formula & symmetry & case & expt. & theory & result \\
\hline
HgZnCl4 & - & two-dimensional crystal & - & DFT-PBE & unit-cell parameter a 3.810 Å; distance between the outermost atomic planes 2.880 Å; average nearest-neighbor distance around Hg (CN = 6) 2.702 Å \\
CoSbS & #198 & - & a = 5.844 Å (ullmannite type, 298 K, high-pressure modification) & DFT (r2SCAN) & unit-cell parameter a 5.826 Å \\
galena (PbS) & - & - & a = 5.94 Å (cubic), density 7.6 g/cm³ (rock salt, 300 K) & DFT-PBE & unit-cell parameter a 6.000 Å; density 7.358 g/cm3; mean nearest-neighbor separation 3.000 Å; minimum interatomic distance 3.000 Å \\
δ-TiN & - & - & a = 4.238 Å (diffraction) & DFT-PBEsol & unit-cell parameter a 4.206 Å \\
orthorhombic CuS & #63 & - & a = 3.763, b = 6.568, c = 16.225 Å (8 K, diffraction, on the paper's own axes); CuS (hexagonal, P63/mmc): density 4.6 g/cm³ (298 K) & DFT-PBE & unit-cell parameter a 3.774 Å; b lattice parameter 6.642 Å; unit-cell edge length c 16.41 Å; density 4.632 g/cm3; mean nearest-neighbor separation 2.203 Å; minimum interatomic distance 2.120 Å \\
CoCu2 & I4/mmm & - & - & DFT-PBEsol & unit-cell parameter a 2.449 Å; unit-cell edge length c 11.00 Å; density 9.364 g/cm3; mean nearest-neighbor separation 2.449 Å; minimum interatomic distance 2.449 Å \\
Ge2SSe & Pmn21 & Cl substituting for S, 25% Cl & - & rev-vdW-DF2 & unit-cell parameter a 3.778 Å; b lattice parameter 10.87 Å; unit-cell edge length c 4.333 Å; average of the 3 shortest interatomic distances from the doping site 2.824 Å; change in cell volume per atom 0.289 % \\
Sn2GeSi & #160 & - & - & DFT-PBEsol & unit-cell parameter a 4.278 Å; unit-cell edge length c 20.95 Å; density 5.073 g/cm3; mean nearest-neighbor separation 2.608 Å; shortest distance between non-H atoms 2.597 Å \\
HfNbCN & P3m1 & O substituting for N, 1 in 9 & - & DFT-PBEsol & unit-cell parameter a 3.096 Å; unit-cell edge length c 5.407 Å; average of the 6 shortest interatomic distances from the doping site 2.294 Å; change in cell volume per atom 0.096 % \\
Al2NP & #156 & Sn_P, under -2% of biaxial strain in the (0001) plane (on the ordered crystal's own axes), 25% Sn & - & DFT-PBEsol & unit-cell parameter a 3.390 Å; unit-cell edge length c 6.210 Å; average of the 4 shortest interatomic distances from the doping site 2.688 Å; change in cell volume per atom 6.368 % \\
MnFePtNi & #25 & - & - & DFT-PBE & unit-cell parameter a 2.726 Å; b lattice parameter 3.588 Å; unit-cell edge length c 5.396 Å \\
WMoS3Te & #156 & Sb_W, 1 in 4 & - & r2SCAN+D3(BJ) & unit-cell parameter a 3.344 Å; unit-cell edge length c 12.59 Å; average of the 6 shortest interatomic distances from the doping site 2.568 Å; change in cell volume per atom 4.033 % \\